Simulation summary

Task: estimate the GGA-PBE result for Na₂PbTiO₄ (space group #119).
Answer: mean atomic volume 14 A^3/atom

Q: What does GGA-PBE give for PbCdSeTe (space group R3m) (at 4 GPa)?
A: The mean atomic volume is 27 A^3/atom.

Task: estimate the GGA-PBE result for Ti₂NbTaSi₄ (space group #47) (-1.6% isotropic strain within the (010) plane).
Answer: mean atomic volume 15 A^3/atom

Task: estimate the PET-OMat-S (machine-learned potential) result for alpha-PbO2-type SnO₂ ([100] axis strained uniaxially by -1.5%).
Answer: mean atomic volume 12 A^3/atom
As measured, unstrained SnO2 (P42/mnm) has a volume of 11.92 Å³/atom (diffraction).

Task: estimate the r²SCAN result for B₂NP (space group #156).
Answer: mean atomic volume 9 A^3/atom

Q: What does DFT-LDA give for Ba2LaFe3O9 (space group P-3m1) (at 2.5 GPa)?
A: The mean atomic volume is 11 A^3/atom.

Task: estimate the PET-OMat-S (machine-learned potential) result for FeSi-type RuSi (space group #198).
Answer: mean atomic volume 13 A^3/atom

Q: What does PET-OMat-S (machine-learned potential) give for In₅P₂As₃ (space group #44) (+0.75% isotropic strain within the (010) plane)?
A: The mean atomic volume is 29 A^3/atom.

Task: estimate the GGA-PBEsol result for Mg₃Cd₅S₇Se (space group #156).
Answer: mean atomic volume 24 A^3/atom

Q: What does PET-OMAD-S (machine-learned potential) give for ZrVW (space group Imma) (+1.2% biaxial strain in the (010) plane)?
A: The mean atomic volume is 17 A^3/atom.

Q: What does MACE-MPA-0 (machine-learned potential) give for 2H-BaMnO₃ (space group #194) (-1.5% isotropic strain within the (0001) plane)?
A: The mean atomic volume is 14 A^3/atom.
In the lab, unstrained BaMnO3 (P63/mmc) shows a volume of 13.54 Å³/atom (diffraction).

Task: estimate the GGA-PBE result for NaLiSiH₆ (space group #216) ([111] axis strained uniaxially by +0.5%).
Answer: mean atomic volume 10 A^3/atom

Task: estimate the GGA-PBEsol result for InGaAsSb (space group R3m) (+0.75% uniaxial strain along [11-20]).
Answer: mean atomic volume 28 A^3/atom

Task: estimate the GGA-PBEsol result for SbGaAs₂ (space group #6).
Answer: mean atomic volume 27 A^3/atom

Q: What does SevenNet-l3i5+D3(BJ) (machine-learned potential) give for Sb₂S₃ (space group #62)?
A: The mean atomic volume is 23 A^3/atom.
Experimentally, Sb2S3 (Pnma) has a volume of 24.37 Å³/atom (diffraction).

Q: What does r²SCAN give for BaPbSn₂O₆ (space group #38)?
A: The mean atomic volume is 14 A^3/atom.